{"compound": "YFrSe2", "space_group": "#166", "method": "HISS", "Debye temperature from elastic constants [K]": 206.2}
{"compound": "SnNi3", "space_group": "#194", "system": "+1.6% biaxial strain in the (10-10) plane", "method": "r2SCAN", "atomic volume [A^3/atom]": 13, "observed": "unstrained SnNi3 (P63/mmc): volume = 12.89 Å³/atom (diffraction)"}
{"compound": "antimonselite (diantimony triselenide)", "system": "-3% biaxial strain in the (010) plane", "method": "HSE06+D3", "first-shell Se bond distance (max.) [Å]": 2.771, "strain perpendicular to the (010) plane [%]": 1.389}
{"compound": "A15 PdV3", "method": "r2SCAN", "remark": "without LO-TO splitting", "ω_max(Γ) [1/cm]": 297}
{"compound": "Pd3O8", "space_group": "#148", "method": "SevenNet-l3i5 (machine-learned potential)", "elastic tensor component C44 [GPa]": 11.38, "Poisson's ratio (Voigt–Reuss–Hill average)": 0.397, "polycrystalline longitudinal sound velocity [km s⁻¹]": 4.438, "transverse sound velocity vt of the polycrystalline aggregate [km s⁻¹]": 1.835, "Debye temperature from elastic constants [K]": 276.9}
{"compound": "In4BAs5", "space_group": "#160", "system": "on the lattice of Ga4BAs5", "method": "MGGAC", "DOS within ~0.2 eV of EF [states/eV per atom]": 0.029}
{"compound": "WVNbTi", "space_group": "#216", "system": "+0.75% biaxial strain in the (001) plane", "method": "PET-OMAD-S (machine-learned potential)", "remark": "without LO-TO splitting", "ω_max(Γ) [1/cm]": 260}
{"compound": "ZnSrNBr", "space_group": "#166", "method": "PET-MAD-S 1.6+D3(BJ) (machine-learned potential)", "lowest optical-branch frequency at the BZ center (negative for an imaginary mode) [1/cm]": -60.06}
{"compound": "HgSb2Se2Cl2", "space_group": "#12", "method": "r2SCAN", "lattice constant a [Å]": 14.83, "b-axis lattice constant [Å]": 3.969, "c [Å]": 7.344, "crystal density [g/cm^3]": 5.411, "average nearest-neighbour interatomic distance [Å]": 2.800, "angle between the a and c axes of the conventional cell [deg]": 107.2}
{"compound": "Bi2Be2LiK", "space_group": "#164", "method": "mBEEF", "calculated band-gap energy [eV]": 0.7}
{"compound": "TiAu5", "space_group": "P-62m", "method": "optB88-vdW", "atomic volume [A^3/atom]": 18}
{"compound": "AlGa2In2P5", "space_group": "#44", "method": "PBEsol", "polycrystalline longitudinal sound velocity [km s⁻¹]": 5.667, "transverse sound velocity vt of the polycrystalline aggregate [km s⁻¹]": 3.180, "Debye temperature from elastic constants [K]": 375.1}
{"compound": "Ca6S5Se", "space_group": "C2/m", "system": "-2% uniaxial strain along [100]", "method": "HISS", "calculated band-gap energy [eV]": 3.7}
{"compound": "Cd3MgOTe3", "space_group": "#6", "method": "HSE06", "formation energy from the elements [eV/atom]": -0.7}
{"compound": "alpha-AgGaO2", "space_group": "R-3m", "method": "PET-OMAD-S+D3(BJ) (machine-learned potential)", "lowest optical-branch frequency at the BZ center (negative for an imaginary mode) [1/cm]": 76.37}
{"compound": "Ti2SiO", "space_group": "#160", "method": "HSE12", "DOS within ~0.2 eV of EF [states/eV per atom]": 0.357, "mean Fermi speed [10⁵ m/s]": 4.034}
{"compound": "4H-ZnS", "space_group": "P63mc", "system": "+2.4% uniaxial strain along [11-20]", "method": "LDA", "calculated band-gap energy [eV]": 2.3, "observed": "unstrained ZnS (4H, P63mc): band gap = 3.85 eV"}
{"compound": "AuCaSi3", "space_group": "#107", "method": "PET-MAD-S 1.6 (machine-learned potential)", "atomic volume [A^3/atom]": 18}
{"compound": "CuRhIrTi", "space_group": "#216", "method": "HSE06", "atomic volume [A^3/atom]": 14}
{"compound": "Ga3AlN2As2", "space_group": "#156", "method": "HSE06", "remark": "without LO-TO splitting", "ω_max(Γ) [1/cm]": 655}
{"compound": "VSr3PO8", "space_group": "#160", "method": "SevenNet-0 (machine-learned potential)", "elastic tensor component C44 [GPa]": 23.97, "Poisson's ratio (Voigt–Reuss–Hill average)": 0.335, "polycrystalline longitudinal sound velocity [km s⁻¹]": 5.171, "transverse sound velocity vt of the polycrystalline aggregate [km s⁻¹]": 2.578, "Debye temperature from elastic constants [K]": 357.4}
{"compound": "ZrSrSi2O7", "space_group": "#5", "method": "r²SCAN+D3(BJ)", "static εr": 11}
{"compound": "InKRb2Br4", "space_group": "#10", "method": "LDA", "remark": "doubtful: it includes the strain energy of another functional's geometry", "formation energy from the elements [eV/atom]": -1.7}
{"compound": "Ru2NiZr2Hf", "space_group": "#107", "method": "HSEsol", "DOS within ~0.4 eV of EF [states/eV per atom]": 0.474}
{"compound": "HfTaIn4", "space_group": "P4/mmm", "system": "+2% biaxial strain in the (001) plane", "method": "r²SCAN-L", "DOS within ~0.2 eV of EF [states/eV per atom]": 0.558, "energy difference ΔE with respect to the unstrained lattice [meV per atom]": 9.097, "average in-plane normal stress (+ tensile, − compressive) [GPa]": 2.969}
{"compound": "Pb3Si4Ge", "space_group": "#6", "method": "PET-MAD-S 1.6 (machine-learned potential)", "atomic volume [A^3/atom]": 28}
{"compound": "InRu2Cr", "space_group": "#166", "method": "PBEsol", "remark": "not the ground state", "transverse sound velocity vt of the polycrystalline aggregate [km s⁻¹]": 2.840, "Debye temperature from elastic constants [K]": 389.6}
{"compound": "SnPbHgO2Cl2", "space_group": "Cm", "method": "r2SCAN", "conduction-band effective mass [m_0]": 0.57}
{"compound": "YAgMgCa", "space_group": "#216", "method": "PBEsol", "incompressibility [GPa]": 45}
{"compound": "Sn2BaTe3", "space_group": "#164", "method": "TPSS", "formation energy from the elements [eV/atom]": -0.8}
{"compound": "Ge2C3", "space_group": "#160", "method": "HSEsol", "calculated band-gap energy [eV]": 0.7}
{"compound": "GaZnBa", "space_group": "#194", "method": "HSE06", "incompressibility [GPa]": 34}